First-principles data

DFT (r2SCAN) predicts that Mn5CuF12 [Cmmm] has a largest spin moment on one atom of 4.620 μB. DFT (PBE) predicts that monoclinic PbSi2 [#8] has a density of 5.507 g/cm³, a mean distance to the nearest neighbour of 2.475 Å, a lattice constant a of 14.20 Å, a lattice constant b of 4.083 Å, a lattice constant c of 12.22 Å and a β of the conventional cell of 116.3 °. DFT (PBEsol) predicts that tetragonal VCr5Co4 [#123] has a density of 8.096 g/cm³, a mean distance to the nearest neighbour of 2.439 Å, a lattice constant a of 2.835 Å, a lattice constant c of 13.96 Å and a mean distance from the Cr site to its first shell of neighbours of 2.531 Å. DFT (r2SCAN) predicts that Ti6BSi2 [P-62m] (+0.8% biaxial strain in the (0001) plane) has a computed band gap of 0.00 eV. rev-vdW-DF2 predicts that orthorhombic NbW3Se8 [#25] has a volume of 20.9 Å³ per atom. Experimentally, unstrained CaB6 (Pm-3m) has a volume of 10.17 Å³/atom (diffraction). r2SCAN+D3(BJ) gives cubic CaB6 [#221] (-2.25% [001] uniaxial strain) a volume of 9.8 Å³ per atom. DFT (PBE) predicts that tetragonal GaAlO3 [#140] (remark: without LO-TO splitting) has a highest zone-center phonon of 1152 cm⁻¹. DFT (r2SCAN) gives tetragonal W2CuNiAl8 [#123] a density of states within about 0.4 eV of the Fermi level of 0.175 states/eV per atom. DFT (LDA) predicts that InGaAl2O6 [R3] (+1.5% uniaxial strain along [11-20]) has a computed smallest direct gap of 2.943 eV. DFT (PBEsol) predicts that cubic CsLiTa2O6 [#225] (at a pressure of 2.5 GPa) has a lattice constant a of 8.011 Å, a density of 7.722 g/cm³, a mean distance to the nearest neighbour of 2.169 Å and a mean distance from the Cs site to its 12 nearest neighbours of 2.832 Å. PET-OMat-S (machine-learned potential) predicts that trigonal Mg2CdZn3O6 [#156] has a volume of 10.6 Å³ per atom. DFT (r2SCAN) gives cubic LaFe4Sb12 [#204] (remark: doubtful: it includes the strain energy of another functional's geometry) a formation energy of -0.14 eV per atom. GFN1-xTB (tight binding) predicts that Pt2SSe3 [P21/m] (-1.5% uniaxial strain along [001]) (remark: doubtful: it relaxed to a cell whose proportions differ from the given one's by over 8%) has a density of states within about 0.4 eV of the Fermi level of 0.144 states/eV per atom, an energy relative to the unstrained cell of 0.161 meV/atom and a uniaxial stress, positive in tension of -0.205 GPa. PET-MAD-S 1.6+D3(BJ) (machine-learned potential) predicts that 1T-HfSe2 (biaxial ε_∥ = -2%, (0001) plane) has a lowest optical phonon at the zone centre (negative if imaginary) of 111.7 cm⁻¹. optB88-vdW gives tetragonal Ba2ZrPbO6 [#87] a computed smallest direct gap of 1.514 eV. DFT (r2SCAN) predicts that trigonal LaYV2O6 [#164] (without spin polarization) has a computed band gap of 0.00 eV.